First-principles data

At the DFT-r2SCAN level, Ti₂Rh₂AsP (space group No. 115) (constrained to the Zr₂Rh₂AsP lattice) (remark: doubtful) shows an average high-frequency dielectric constant of 18.02 and a long-wavelength index of refraction (isotropic average) of 4.245.
At the PET-MAD-S 1.6 (machine-learned potential) level, K₂PtH₄ (potassium platinum hydride) (space group No. 139) shows an atomic volume of 18.1 Å³/atom.
According to HSE03+SOC, intermetallic TiTaNi₂Al₄ (space group No. 25) (-3% axial strain in the [001] direction) has a calculated VBM–CBM gap of 0.00 eV.
At the DFT-r2SCAN level, Hg₂Zn₃S₂Te₃ (space group No. 160) (-1% equibiaxial strain in (10-10)) shows an atomic volume of 27.1 Å³/atom.
According to DFT-PBEsol, InAl₃P₂Sb₂ (space group No. 160) (+1% equibiaxial strain in (0001)) has a lowest optical-branch frequency at the BZ center (negative for an imaginary mode) of 40.51 cm⁻¹.
At the DFT-r2SCAN level, cubic perovskite CsCdCl₃ (biaxially strained by +4.5% in the (001) plane, cell otherwise fixed) (remark: without LO-TO splitting) shows a maximum zone-center phonon frequency (no LO-TO splitting) of 220 cm⁻¹.
According to PET-OMat-S (machine-learned potential), intermetallic MgAu₂Al (space group No. 123) has a bulk elastic modulus of 93 GPa.
According to r2SCAN+SOC, In2ZrF6 (space group C2/m) has a direction-averaged hole mass mh (harmonic mean) of 0.950 m_0.
According to DFT-r2SCAN, GaP (space group P42/mnm) has a mass density of 3.915 g/cm³, a ⟨dNN⟩ of 2.342 angstrom, an a-axis lattice constant of 6.655 angstrom, a unit cell dimension c of 3.858 angstrom and a mean distance d_avg of the 4 nearest atoms from the P site of 2.365 angstrom. Measurements on GaP (F-43m) find a density of 4.13 g/cm³ (theoretical density).
At the DFT-PBEsol level, InGa₂Al₂As₅ (indium gallium aluminum arsenide) (space group No. 8) shows an effective mass of electrons of 0.05 m_0.
At the DFT-HSE06 level, intermetallic V₂Al (space group No. 63) (pressure: 6 GPa) shows a calculated VBM–CBM gap of 0.00 eV.
According to DFT-r2SCAN, SbNbO4 (space group I41/a) has a mass density of 6.080 g/cm³, a ⟨dNN⟩ of 1.960 angstrom, an a-axis lattice constant of 5.241 angstrom, a unit cell dimension c of 11.09 angstrom and an average nearest-neighbor distance around Sb (CN = 8) of 2.386 angstrom. Experimentally, SbNbO4 (stibiocolumbite, Pna21) has a density of 5.68 g/cm³ (calculated from unit cell, X-ray).
At the HSEsol level, Co₂Zn₂Ge (cobalt zinc germanide) (space group No. 164) (remark: doubtful: the average over energy may be far from the value at the Fermi level itself, and can even change the other way) shows a near-Fermi-level density of states (DOS, window half-width ≈ 0.2 eV) of 0.357 states/eV per atom.
At the DFT-PBEsol level, Pb₂SnS₂Te (space group No. 164) shows a lowest optical-branch frequency at the BZ center (negative for an imaginary mode) of 25.64 cm⁻¹.
At the HISS level, intermetallic AgLa₂Y (space group No. 119) shows an average band velocity magnitude at EF of 2.588 10⁵ m/s.
At the DFT-r2SCAN level, BaTl₂As₂ (barium thallium arsenide) (space group No. 166) shows an atomic volume of 32.1 Å³/atom.
At the DFT-PBEsol level, intermetallic Li₂AgSn (space group No. 216) shows a C44 of 50.32 GPa and a polycrystalline Poisson's ratio ν (Hill average) of 0.287.
According to DFT-HSE06, cubic CdO₂ (space group No. 205) has a calculated Eg^dir of 3.087 eV.
At the MS2 level, zinc-blende SiGe (space group No. 216) (+2.25% axial strain in the [110] direction) shows an atomic volume of 21.7 Å³/atom.
According to SevenNet-l3i5 (machine-learned potential), MgAg₂TiS₄ (magnesium silver titanium sulfide) (space group No. 121) has a C44 of 16.10 GPa, a polycrystalline Poisson's ratio ν (Hill average) of 0.392, a polycrystalline longitudinal sound velocity of 4.361 km s⁻¹, an aggregate shear-wave velocity VS of 1.837 km s⁻¹ and a Debye temperature derived from elastic moduli of 216.5 K.
At the r2SCAN+D3(BJ) level, Sn₃TeSe₈ (space group No. 166) (+0.75% [11-20]/[0001] shear strain) shows a ⟨dNN⟩ of 2.723 angstrom, a shortest bond length from Sn to its first coordination sphere of 2.714 angstrom and a longest center-to-vertex distance in the Sn coordination polyhedron of 2.719 angstrom.
At the DFT-HSE06 level, InAl3SbAs3 (space group P3m1) shows an a-axis lattice constant of 4.168 angstrom, a unit cell dimension c of 13.71 angstrom, a mass density of 4.364 g/cm³, a ⟨dNN⟩ of 2.502 angstrom, a shortest bond length from Al to its first coordination sphere of 2.460 angstrom and a longest center-to-vertex distance in the Al coordination polyhedron of 2.604 angstrom.
At the DFT-PBEsol level, CrSnS2 (space group R-3m) (remark: not the ground state) shows a C12 of 49.04 GPa, a C13 of 40.07 GPa, a C33 of 170.8 GPa, a C44 of 9.72 GPa, a largest on-site spin moment of 2.592 μB and a polycrystalline Poisson's ratio ν (Hill average) of 0.361.
According to DFT-HSE06, RbKNa₂SeS (space group No. 44) has a calculated VBM–CBM gap of 3.17 eV.
According to MVS, PbMgSeTe (space group No. 160) (remark: doubtful) has an effective mass of electrons of 0.25 m_0.
According to HISS, intermetallic TaZr₂Mn (space group No. 71) has a lowest optical-branch frequency at the BZ center (negative for an imaginary mode) of 51.60 cm⁻¹.
According to PET-OMAD-S (machine-learned potential), intermetallic CdZnPb₂Bi₄ (space group No. 82) has a lowest optical-branch frequency at the BZ center (negative for an imaginary mode) of 18.27 cm⁻¹.
At the LDA (VWN) level, intermetallic Ti₃RuAg₄ (space group No. 123) (constrained to the Ti₃RuPd₄ lattice) shows a calculated VBM–CBM gap of 0.00 eV.
At the PET-OMat-S+D3(BJ) (machine-learned potential) level, RbNaZnS₂ (rubidium sodium zinc sulfide) (space group No. 15) shows an atomic volume of 24.9 Å³/atom.
According to r2SCAN+SOC, MgTiAuPd (space group F-43m) has a ΔHf of -0.58 eV per atom.
According to SevenNet-0 (machine-learned potential), NaTaF₆ (sodium tantalum fluoride) (space group No. 132) has a lowest optical-branch frequency at the BZ center (negative for an imaginary mode) of 33.45 cm⁻¹.
According to evGW0@PBEsol, moissanite-6H (SiC) (+2.4% equibiaxial strain in (0001)) has a calculated VBM–CBM gap of 2.76 eV. Experimentally, unstrained SiC (6H, P63mc) has a band gap of 3.0 eV (UV-Vis-NIR transmission).